{"compound": "YVO4", "space_group": "I4_1/amd", "system": "at 6 GPa", "expt.": "YVO4 (I41/amd) at ambient pressure: volume 13.28 Å³/atom (diffraction)", "method": "PET-OMAD-S+D3(BJ) (machine-learned potential)", "mean atomic volume [Å³ per atom]": 12}
{"compound": "HfTiSi", "space_group": "Ima2", "method": "DFT-LDA", "mean atomic volume [Å³ per atom]": 16}
{"compound": "RbLiCdTe2", "space_group": "I-4m2", "method": "PBEsol+D3(BJ)", "calculated VBM–CBM gap [eV]": 1.3}
{"compound": "Sr3MgAg2", "space_group": "P4/mmm", "method": "r²SCAN", "DOS within ~0.2 eV of E_F [states/eV per atom]": 0.874, "polarization-averaged intraband plasma energy [eV]": 4.829, "Drude plasma frequency for light polarized in the basal plane [eV]": 4.972, "c-axis Drude plasma frequency [eV]": 4.529, "bulk resistivity × MFP, directional mean [10⁻¹⁶ Ω m²]": 13.40, "basal-plane resistivity scaling figure of merit (ρ_0λ) [10⁻¹⁶ Ω m²]": 12.77}